Calculated properties

compound	symmetry	case	theory	remark	result	observed
Nb4S3Se5	P3m1	+3% biaxial strain in the (0001) plane, other dimensions held	GFN1-xTB (tight binding)	doubtful: the average over energy may be far from the value at the Fermi level itself, and can even change the other way	density of states within about 0.4 eV of the Fermi energy 1.065 states/eV per atom	-
InBPAs	P3m1	-	DFT-PBEsol	-	unit-cell parameter a 3.712 Å; length of lattice vector c 6.393 Å; mass per unit volume 5.040 g/cm³; mean nearest-neighbor separation 2.148 Å	-
AlScLa2O6	P4/mmm, #123	P = 5 GPa	DFT-PBE	-	theoretical bandgap 2.93 eV	-
TiTaN2	Imm2, #44	-	PW91	-	volume 10.4 A^3/atom	-
CdZn2O3	P3m1	-	DFT-PBE	-	K_0 111 GPa	-
CsGeI3	Pnma, #62	-	DFT (r2SCAN)	-	volume 42.2 A^3/atom	CsGeI3 (R3m): volume = 42.79 Å³/atom (293 K, diffraction)
NaHgP	P63mc	-	DFT-PBEsol	-	K_0 33 GPa	-
MgO	P4_2/mnm, #136	using the ZnO cell parameters	PET-OMat-S (machine-learned potential)	without LO-TO splitting	ω_max(Γ) 591 cm^-1	unstrained MgO (rocksalt, Fm-3m): highest zone-centre phonon = 396 cm⁻¹ (single crystal, 300 K, infrared spectroscopic ellipsometry)
HfTiGe2Si2	C2	+1.2% biaxial strain in the (001) plane	MACE-MPA-0 (machine-learned potential)	-	volume 16.3 A^3/atom	-
Al2GaN3	Immm, #71	+1.6% axial strain along [100] at fixed cross-section	DFT (LDA)	-	E(ε) − E(0) 3.873 meV atom⁻¹; σ (uniaxial, tension positive) 8.980 GPa	-
lanarkite-type MoPb2O5	-	+2% axial strain along [010] at fixed cross-section	DFT-PBE	doubtful	hole conductivity effective mass (directional harmonic mean) 2.778 mₑ	-
TiCo3O6	R3	-	DFT-PBEsol	doubtful: it includes the strain energy of another functional's geometry	formation energy -1.62 eV per atom	-
Al8Cu2NiTi	P422, #89	-2.4% isotropic strain within the (110) plane	DFT-PBEsol	-	out-of-plane strain normal to (110) 2.604 %	-
LaAgSeTe	P21/c	-	PBEsol+D3(BJ)	-	wavenumber of the lowest-lying optical phonon at the Brillouin zone centre (negative if imaginary) 48.42 cm^-1	-
Al3ScO6	R-3, #148	using the GaAl3O6 cell parameters	MACE-MPA-0+D3(BJ) (machine-learned potential)	-	K_0 228 GPa	-
W3NbS7Se	Pm, #6	-2% isotropic strain within the (001) plane	PBE+D3(BJ)	-	unit-cell parameter a 5.448 Å; b 3.143 Å; length of lattice vector c 12.13 Å; mass per unit volume 7.576 g/cm³; mean nearest-neighbor separation 2.412 Å; minimum first-shell distance around W 2.396 Å	-
Nb2CN	P-3m1, #164	ordered, space group P-3m1, 8% unlike pairs	DFT-PBEsol	-	volume 10.7 A^3/atom	-
Zn3S2Se	P3m1, #156	+1.2% isotropic strain within the (11-20) plane	GLLB-SC	-	hole conductivity effective mass (directional harmonic mean) 0.395 mₑ	-
δ-NbN	-	-	DFT-PBEsol	-	density of states within about 0.2 eV of the Fermi energy 0.498 states/eV per atom	-
Te2MoO9	P4/mmm, #123	P = 2.5 GPa	DFT-PBE	-	theoretical bandgap 0.00 eV	-
CuTi	Amm2, #38	-3% axial strain along [100] at fixed cross-section	revTPSS	-	density of states within about 0.2 eV of the Fermi energy 0.993 states/eV per atom	-
NbWSe2Te2	P3m1	-	rSCAN	-	theoretical bandgap 0.00 eV	-
HfCO4	Cc, #9	-	DFT-PBE	-	formation energy -2.17 eV per atom	-
MnK6Te4	P6_3mc, #186	spin-polarized, FM	HSEsol	-	maximum local spin moment 4.430 μB	-
VSrO2Se	P4/mmm, #123	-	PET-OMat-S (machine-learned potential)	-	K_0 97 GPa	-
Li7AgO4	P-43m	on the lattice of NaLi7O4	PBE+D2	-	electron effective mass 0.63 mₑ	-
VMgNaO4	Cmcm, #63	ε_[001] = -1%, uniaxial	DFT-PBEsol	-	unit-cell parameter a 5.600 Å; b 8.836 Å; length of lattice vector c 6.686 Å; mass per unit volume 3.257 g/cm³; mean nearest-neighbor separation 1.823 Å; minimum first-shell distance around V 1.679 Å	-
Si3C	P3m1, #156	-	DFT-PBEsol	-	volume 14.5 A^3/atom	-
AlB5P6	Amm2, #38	P = 2 GPa	vdW-DF-C09	-	density of states within about 0.4 eV of the Fermi energy 0.083 states/eV per atom	-
ordered Ga0.75Al0.25As0.75Sb0.25	P3m1, #156	-	DFT-PBEsol	doubtful	C44 28.46 GPa; ν (Hill average) 0.305; Vickers hardness (empirical model) 4.241 GPa; polycrystalline longitudinal sound velocity 4.488 km/s; transverse sound velocity v_t of the polycrystalline aggregate 2.375 km/s; Θ_D (elastic) 272.9 K	-
α-Fe2SiO4	-	-	DFT (r2SCAN)	-	total magnetic moment per atom 0.00 μB per atom	-
ZnCd2SeTe2	P3m1, #156	-	PET-OMAD-S (machine-learned potential)	-	formation energy -0.43 eV per atom	-